- polar orthorhombic (Pca21) HfO2 with La on 6.25% of the cation sites and W on 3.12% of the cation sites, σ = 0, one Hf29La2WO64 SQS supercell, coherent polarization reversal with polar/spacer layer exchange: PBEsol (remark: not checked against measurements; another path to the same state is lower) switching barrier 72.5 meV per formula unit
- Mo1 Pt2 (Immm, no. 71): PBEsol (remark: not checked against measurements; the lattice has imaginary phonons at 295 K in one or more functionals) ballistic conductance per area (across the (111) plane) 1.08 ×10¹⁵ S/m², ballistic conductance per area (mean over all planes) 0.908 ×10¹⁵ S/m²
- F-doped amorphous In-Ga-O (one F_O, In:Ga = 1:2), at an O site with original Ga–O bonds of 1.89 and 2.10 Å and In–O bonds of 2.21 and 2.24 Å: r2SCAN (remark: a learned potential made the glass; not checked against measurements; one site in one model) reaction energy of filling the O vacancy (negative if favourable) (from ½F2, charge 0 when empty and +1 when filled, Fermi level at the conduction band minimum) -5.13 eV, reaction energy of filling the O vacancy (negative if favourable) (from ½F2, charge +2 when empty and +1 when filled, Fermi level at the conduction band minimum) -4.29 eV
- CaCu5-type SrCu5: RPBE lattice constant a 5.3555 Å, lattice constant c 4.0972 Å; vs measured: a = 5.261, c = 4.058 Å (diffraction)
- dimerized (100) surface of Si0.5Ge0.5 with (2×1) periodicity and one hydrogen atom adsorbed on each dimer atom, C atom (in C5H3F6O2; bonded to 3 F and C; one of 2 alike) of reacted hexafluoroacetylacetone (enol) (turned into C5H3F6O2 (with H from the slab, on Si)), adsorbed at an areal density of 0.82/nm²: r2SCAN ΔSCF on r2SCAN+rVV10 geometries (remark: not checked against measurements; one random arrangement of the alloy; other products may be lower) core-level C 1s binding-energy shift (relative to C bonded to 3 F and C in gaseous Hhfac, 1.34, 1.34, 1.34 and 1.52 Å from its heavy neighbours) -2.09 eV, initial-state part of the C 1s shift (relative to C bonded to 3 F and C in gaseous Hhfac, 1.34, 1.34, 1.34 and 1.52 Å from its heavy neighbours) -1.03 eV, final-state (screening) part of the C 1s shift (relative to C bonded to 3 F and C in gaseous Hhfac, 1.34, 1.34, 1.34 and 1.52 Å from its heavy neighbours) -1.06 eV
- amorphous multicomponent oxide with In, Ga and Zn cations in a mole ratio of 4:1:1, O atom (bonded to 2 In and 2 Ga; to 1 In, 2 Ga and 1 Zn without the defect; 2.62 Å from the defect) at interstitial H (charge -1; as H on metal; nearest metals Zn at 1.7 Å, Ga at 1.7 Å, Zn at 2.3 Å, Zn at 2.7 Å and Ga at 3.1 Å): r2SCAN (remark: such values missed their lab check; a learned potential made the glass; usually not the lowest form at this charge) quadrupole coupling C_Q of ¹⁷O 3.04 MHz, field-gradient asymmetry η 0.85
- monoclinic ZrO2 (P21/c, no. 14), magnesium dopant on a zirconium site (Mg_Zr), μ_i = μ_i(pure element) for every species: HSE06 (remark: a hybrid suits this metal reservoir poorly; not checked against measurements) formation energy with Fermi level in mid gap 4.90 eV, most stable charge with Fermi level in mid gap -2 e, formation energy with Fermi level at valence band top (charge 0) 7.41 eV, formation energy with Fermi level at valence band top (charge -2) 10.17 eV
- bulk GaAs (F-43m) in which N substitutes for 6.25% of the As (N_N = 1.4×10²¹ cm⁻³), neutral dopants in a periodic supercell, undoped r2SCAN lattice parameters, without SOC: TASK on r2SCAN geometries (remark: not checked against measurements) shift on doping of the lowest level into which the conduction band edge splits -0.820 eV, spectral weight of the lowest level into which the conduction band edge splits 71 %, shift on doping of the second-lowest level into which the conduction band edge splits 1.119 eV, spectral weight of the second-lowest level into which the conduction band edge splits 14 %, shift on doping of the third-lowest level into which the conduction band edge splits 1.484 eV, spectral weight of the third-lowest level into which the conduction band edge splits 11 %
- AlN(0001) with 0.75 ML NH2 + 0.25 ML NH3 on the surface Al atoms, reaction Mo(cht)(CO)3 → Mo(cht)(CO)2* + CO (Mo(cht)(CO)3 = tricarbonyl(cycloheptatriene)molybdenum), supercell area 1.00 nm², p_gas = 10 Pa: transition-state theory on ωB97M-V//r2SCAN+rVV10 (remark: not checked against measurements; the polar slab has an unscreened field) Arrhenius activation energy of desorption of the gaseous product (250 °C) 0.13 eV, log10 of the rate constant of desorption of the gaseous product in s⁻¹ (250 °C) 12.4
- 4H-SiC (P63mc, no. 186), tin dopant on a carbon site (Sn_C), polytype 4H, site C_h, charge state 0, N_def = 1E20 cm^-3: PBEsol (partly with r2SCAN force constants) + T-matrix and Boltzmann transport (remark: the same calculation in r2SCAN missed its lab check; from a small supercell, whose images affect the defect strongly) mean phonon-defect scattering rate from the mass change alone (2 THz) 1.6 ns⁻¹, mean phonon-defect scattering rate from the mass change alone (3 THz) 13 ns⁻¹, mean phonon-defect scattering rate from the mass change alone (4 THz) 110 ns⁻¹, mean phonon-defect scattering rate from the mass change alone (6 THz) 220 ns⁻¹, mean phonon-defect scattering rate from the mass change alone (8 THz) 70 ns⁻¹, mean phonon-defect scattering rate from the mass change alone (12 THz) 83 ns⁻¹
- bare Mo(110) slab, reaction SiH3(NiPr2) → C6H16NSi* + H* (by C-H scission; SiH3(NiPr2) = (diisopropylamino)silane), simulation cell cross-section 1.12 nm²: optB88-vdW//r2SCAN+rVV10 (remark: r2SCAN+rVV10 missed its lab check on barriers) activation barrier (from the adsorbed state) 0.77 eV, transition-state energy (relative to the separated reactants) -2.02 eV
- bare Ru(0001), ordered monolayer of the phosphonic acid C6H7O3P (R-PO(OH)2 → RPO3H* + ½ H2, R = phenyl), 3.97 molecules per nm², 2 per cell: r2SCAN+rVV10 on rev-vdW-DF2 geometries (remark: this kind of calculation missed its lab check; such changes were mostly too negative) change in work function on coating -2.66 eV
- gaseous Si(CH2Ph)(OMe)3, name: (benzyl)trimethoxysilane: ωB97M-V//ωB97X-D3(BJ) (remark: not checked against measurements) vertical ionization energy 8.52 eV, adiabatic ionization energy 7.97 eV
- ordered Hf0.5Zr0.5O2 (Pc, no. 7), platinum dopant on a hafnium site (Pt_Hf), μ_tot(q = -3) = 1 μB, μ_tot(q = -4) = 0 μB: r2SCAN (remark: it has rearranged away from the named sites; one charge is never the lowest (negative U); one vibration describes it poorly; the host also self-traps holes; such values missed their lab check) emission width at 0 K (hole capture at charge -4) 0.40 eV
- w-AlN:B with B at 16.7% of cation sites, (0001)-oriented film at +2% biaxial strain, single Al40B8N48 special quasirandom structure, monodomain: LDA (remark: the same calculation in r2SCAN+rVV10 missed its lab check) piezoelectric constant d33,f of a clamped film (along its normal) 5.94 pm/V
- non-crystalline HfO2 with 6.7 surface OH groups per square nanometer, reaction O-[C3H9Si]* + HfCl4 → O-HfCl3* + [C3H9Si]Cl at a full inhibitor layer of (dimethylamino)trimethylsilane (bound by SiMe3(NMe2) + H* → SiC3H9* + C2H7N; 2.5 per nm²), less one molecule per cell,, supercell area 1.19 nm², p_gas = 10 Pa: transition-state theory on rev-vdW-DF2//r2SCAN+rVV10 (remark: not checked against measurements; one patch of a glass that a learned potential made; with estimated vibrations) log10 of the rate constant of the reaction from the adsorbed state in s⁻¹ (250 °C) -8.2
- anatase TiO2, diffusion of interstitial chlorine, path: the lowest for long-range travel within one plane, charge -1: r2SCAN (remark: a rival form or path lies close; it may have changed its form; not checked against measurements) migration barrier at -2% biaxial strain in the (001) plane 0.702 eV, migration barrier at +2% biaxial strain in the (001) plane 0.527 eV
- surface reaction Me-amd(ads) + N2H4(ads) → HMe-amd(ads) + NH2NH(ads) on Cu(111), HMe-amd: N,N'-dimethylacetamidine, Me-amd: N,N'-dimethylacetamidinate: RPBE//rev-vdW-DF2 (remark: not checked against measurements) reaction energy (each species adsorbed separately) 0.16 eV
- gaseous HfEtCl, name: chloro(ethyl)hafnium: ωB97X-D3(BJ) Hf-C distance (center to ligand) 2.110 Å, Hf-Cl distance 2.332 Å, C-Hf-Cl angle 138 degrees
- dried amorphous SiO2 with 1.4 × 10¹⁴ free OH/cm² and strained, exposed surface Si, reaction PH2(tBu) → PH2* + tBu* (opening one of the surface's Si-O bonds; PH2(tBu) = (tert-butyl)phosphine), supercell area 1.45 nm², p_gas = 10 Pa: transition-state theory on r2SCAN+rVV10 (remark: this method missed its lab check on sticking probabilities; one patch of a glass that a learned potential made; the slab has a lower form; with estimated vibrations) log10 of the prefactor of the reaction from the adsorbed state in s⁻¹ (250 °C) 13.1, log10 of the rate constant of the reaction from the adsorbed state in s⁻¹ (250 °C) -5.1
- gas-phase reaction Ru(hfac)2 → Ru(hfac) + hfac, hfac: hexafluoroacetylacetonato: PBE0-D3(BJ) (remark: not checked against measurements; a ground state's spin is unsure) bond dissociation enthalpy at 298 K 450.3 kJ/mol, reaction entropy at 298 K and 1 bar 228 J/(mol K)
- single Mo atom on free-standing ML 1H-MoS2 with an in-plane S divacancy, both vacancies in the top face at adjacent sites, adsorbed state for incidence from below: r2SCAN+rVV10 Bader charge of Mo 0.93 e, Hirshfeld moment of Mo 3.54 μB, net spin moment 4 μB, shortest Mo-S distance 2.39 Å, shortest Mo-Mo distance 2.88 Å
- an antiparallel bilayer of boron phosphide on MoS2 sliding from AbA Ba to AbA Cb stacking, sites lettered from the bottom, anions in capitals, strained to a common lattice: LDA (remark: not checked against measurements) peak interlayer shear stress (out of AbA Cb stacking) 689 MPa
- gaseous W(CO)3(NH3), name: amminetricarbonyltungsten: binary-encounter-Bethe (BEB) theory on Hartree-Fock orbitals with an ωB97M-V threshold (remark: not checked against measurements; Hartree-Fock's electronic state may differ from DFT's) total electron-impact ionization cross section at 8 eV 0.461 Å², total electron-impact ionization cross section at 10 eV 1.88 Å², total electron-impact ionization cross section at 12 eV 3.13 Å², total electron-impact ionization cross section at 15 eV 4.59 Å², total electron-impact ionization cross section at 20 eV 7.57 Å², total electron-impact ionization cross section at 30 eV 12.6 Å²